NdCu3Ru4O12 (Im-3): theory against experiment

Volume. Calculations give 10.36 Å³/atom with DFT-r2SCAN and 10.47 Å³/atom with r2SCAN+U. Measurements give 10.36 Å³/atom (diffraction).